Calculated properties

When a (001)-oriented tetragonal Nb<sub>5</sub>Se<sub>4</sub> surface (I4/m) (slab thickness = 6.8 Å) is calculated with MS0, the density of states within about 0.2 eV of the Fermi energy is 0.512 states/eV per atom.
We ran DFT-PBEsol on trigonal EuCd<sub>2</sub>Sb<sub>2</sub> (P-3m1) and found that its a-axis lattice constant is 4.694 Å, its lattice parameter c is 7.446 Å, its ρ<sub>calc</sub> is 7.251 g/cc, its average nearest-neighbor distance ⟨d<sub>NN</sub>⟩ is 2.938 Å and its shortest interatomic contact is 2.861 Å. Experimentally, EuCd2Sb2 (P-3m1) has a = 4.703, c = 7.727 Å (trigonal layered, CaAl2Si2 type, single crystal, 300 K, single-crystal X-ray diffraction).
We ran HISS on triclinic LiLuSeS (P1) and found that its bulk elastic modulus is 51 GPa.
When a (110)-oriented tetragonal RuPt surface (P4/mmm) (slab thickness = 9.5 Å) is calculated with r2SCAN+rVV10, the E<sub>vac</sub> − E<sub>F</sub> is 5.39 eV.
We ran PBEsol+DMFT on a neutral Sr-site vacancy (site 2 of 2) in trigonal Sr<sub>3</sub>HfFe<sub>2</sub>O<sub>9</sub> (P-3m1) (simulation box of 45 atoms) and found that its highest long-lived on-site d-electron moment in the paramagnetic (PM) phase is 4.351 μB and its largest instantaneous d-shell magnetic moment is 4.421 μB.
When Mn at the Mo position in tetragonal TiMoAl<sub>4</sub> (I-4m2) (1/4 substitution) is calculated with HISS (remark: doubtful: the cell isn't fully relaxed), the density of states within about 0.4 eV of the Fermi energy is 0.341 states/eV per atom, the spin polarisation near the Fermi level is -0.50 %, the total magnetization of the cell is 4.198 μB and the highest spin magnetic moment among all atomic sites is 4.066 μB.
When H at the O position (2-fold site) in rhombohedral Ba<sub>3</sub>As<sub>2</sub>O<sub>8</sub> (R-3m) (1/16 substitution) is calculated with hybrid DFT (HSE06), the calculated largest gap near E<sub>F</sub> is 2.225 eV, the calculated energy of the lowest unoccupied state relative to the highest occupied state is 1.835 eV and the total magnetization of the cell is 1 μB.
We ran DFT (r2SCAN) on trigonal InSnBi (P3m1) and found that its density of states within about 0.2 eV of the Fermi energy is 0.517 states/eV per atom and its average v<sub>F</sub> is 11.20 10⁵ m/s.
When a (010)-oriented monoclinic Ca<sub>2</sub>RuSi<sub>2</sub> surface (C2/m) (slab thickness = 4.3 Å) is calculated with DFT-PBEsol, the density of states within about 0.2 eV of the Fermi energy is 0.737 states/eV per atom.
We ran hybrid DFT (HSE06) on a neutral native Cl interstitial in orthorhombic Rb<sub>2</sub>PdF<sub>2</sub>Cl<sub>2</sub> (Pmm2) (supercell size: 28 atoms, reference: pure elements) (remark: doubtful: it includes the strain energy of another functional's geometry) and found that its formation energy E<sub>f</sub> is 1.34 eV.
We ran hybrid DFT (HSE06) on orthorhombic In<sub>2</sub>Ga<sub>3</sub>AlAs<sub>6</sub> (Pmm2) and found that its a-axis lattice constant is 4.113 Å, its lattice constant b is 12.35 Å and its lattice parameter c is 5.830 Å.
We ran hybrid DFT (HSE06) on As at the Ge position in monoclinic ordered Hf<sub>0.5</sub>Ti<sub>0.5</sub>Ge<sub>0.25</sub>Si<sub>1.75</sub> (C2) (1/4 substitution) and found that its density of states within about 0.4 eV of the Fermi energy is 0.249 states/eV per atom.
We ran DFT (LDA) on the (001) surface of MgZrSb (P4/nmm) (14.7 Å film) and found that its density of states within about 0.2 eV of the Fermi energy is 0.329 states/eV per atom.
We ran DFT-PBEsol on a neutral V vacancy in NbV2Ga2 (C2/m) (30-atom cell, from the pure elements) and found that its formation energy E<sub>f</sub> is 2.46 eV.
When Rb substituting for Na in NaMgLaWO6 (C2/m) (1 in 4) is calculated with MS-PBEl (remark: doubtful: it includes the strain energy of another functional's geometry), the substitution energy E<sub>sub</sub> is 0.52 eV.
When a neutral Sn-on-Bi antisite defect in tetragonal La<sub>3</sub>Sn<sub>4</sub>Bi (I4/mcm) (simulation box of 32 atoms) is calculated with DFT-PBEsol, the density of states within about 0.4 eV of the Fermi energy is 0.578 states/eV per atom.
We ran HLE16 on a (10-10)-oriented hexagonal ordered Mg<sub>0.5</sub>Zn<sub>0.5</sub>S<sub>0.5</sub>Se<sub>0.5</sub> surface (P6<sub>3</sub>mc) (slab thickness = 6.9 Å) and found that its electron affinity (EA) is 4.22 eV.
When the (010) surface of In4GaAsSb4 (Imm2) (9.0 Å film) is calculated with HISS, the calculated band gap is 1.24 eV.
We ran SOGGA on a (001) film of LiCaAs (about 8 Å thick, with Sr for the outermost Ca) and found that its electron affinity (EA) is 1.68 eV.
When a (11-20)-oriented rhombohedral BaHfAs<sub>2</sub> surface (R-3m) (slab thickness = 10.0 Å) is calculated with HISS+SOC (remark: doubtful: it includes the strain energy of another functional's geometry), the surface energy γ is 0.86 J/m^2.
We ran HISS on the (10-10) surface of AgAlO2 (P63/mmc) (7.5 Å film) and found that its calculated band gap is 3.16 eV. Measurements on bulk AgAlO2 (Pna21) find a band gap of 2.95 eV (powder).
We ran hybrid DFT (HSE06) on monoclinic ScBiGa<sub>4</sub>Al<sub>2</sub>N<sub>8</sub> (Pm) and found that its 50th-percentile optical transition energy is 7.448 eV and its E<sub>mix</sub> (ref. BiGa<sub>2</sub>AlN<sub>4</sub> and ScGa<sub>2</sub>AlN<sub>4</sub>, both Ama2) is 10.31 meV atom⁻¹.
We ran optB88-vdW on cooperite (PtS) and found that its calculated largest gap near E<sub>F</sub> is 0.397 eV and its calculated energy of the lowest unoccupied state relative to the highest occupied state is 0.397 eV. In experiments on it, the optical gap is 0.8 eV (300 K, direct).
We ran DFT-PBEsol on Sc5Al3N8 (P4mm) and found that its elastic tensor component C<sub>33</sub> is 428.4 GPa, its elastic tensor component C<sub>44</sub> is 187.3 GPa and its VRH Poisson's ratio is 0.195.
We ran DFT (r2SCAN) on Tl substituting for In in Ba2Mg4InGa3 (P-4m2) (1 in 4) and found that its density of states within about 0.4 eV of the Fermi energy is 0.590 states/eV per atom.
We ran DFT-PBEsol on a nanosheet of PtSe<sub>2</sub> and found that its electron affinity (EA) is 4.35 eV.
When hexagonal Ti<sub>3</sub>PdPt<sub>2</sub>In<sub>3</sub> (P-6) is calculated with DFT (r2SCAN) (remark: doubtful: the cell and its end members may not have kept one structure), the E<sub>mix</sub> (ref. TiPdIn and TiPtIn, both P-62m) is 4.235 meV atom⁻¹.
We ran HSE06+D3 on trigonal ordered In<sub>0.5</sub>Ga<sub>0.5</sub>S<sub>0.5</sub>Se<sub>0.5</sub> (P3m1) and found that its CBM effective mass is 0.19 m_e.
We ran DFT (LDA) on monoclinic K<sub>2</sub>N<sub>2</sub>Cl (C2/m) and found that its density of states within about 0.2 eV of the Fermi energy is 0.532 states/eV per atom.
We ran PET-OMat-S (machine-learned potential) on tetragonal IrCoPtAl (P4mm) and found that its bulk elastic modulus is 199 GPa.
We ran DFT-PBEsol on a neutral Sr-site vacancy in tetragonal Ba<sub>5</sub>Sr<sub>4</sub> (I4/mmm) (27-atom host supercell, Ba-rich regime) and found that its formation energy E<sub>f</sub> is 0.95 eV.
We ran r2SCAN+D3(BJ) on Nb at the Zr position (site 1 of 3) in trigonal Zr<sub>3</sub>SSe<sub>5</sub> (P3m1) (1/12 substitution) and found that its a-axis lattice constant is 3.741 Å, its lattice parameter c is 18.34 Å, its ⟨d<sub>NN</sub>⟩ (dopant site, 6-fold coordination) is 2.572 Å and its lattice volume change on a per-atom basis is -1.425 %.